Computed values

Crystal & Space group & Case & expt. & Functional & Remark & Calculated minimum vertical band gap [eV] \\
\hline
Mg2Si3GeO10 & P-1 & - & - & DD-r2SCANH & - & 8.694 \\
tellurium dioxide & No. 43 & - & TeO2 (alpha-TeO2 (paratellurite), P41212): smallest direct gap = 3.79 eV (powder, diffuse reflectance spectroscopy) & GGA-PBEsol & doubtful: it relaxed to a cell whose proportions differ from the given one's by over 8% & 3.548 \\
Ge2As2Te5 & P-3m1 & -0.75% uniaxial strain along [11-20] & - & rVV10 & - & 0.407 \\
B2PSb & No. 160 & biaxially strained by +4.5% in the (0001) plane, cell otherwise fixed & - & HSE & - & 1.519 \\
AgGaSTe & No. 24 & - & - & HSE & - & 1.573 \\
hexagonal β-CuCNS & - & - & CuCNS (rhombohedral beta-CuCNS, R3m): smallest direct gap = 3.84 eV (film, UV-vis absorption) & TPSS & - & 2.620 \\
Ruddlesden-Popper Ba2ZrO4 & I4/mmm & - & - & MN15-L & - & 3.612 \\
Ca6S5Se & No. 12 & - & - & HSE & - & 3.974 \\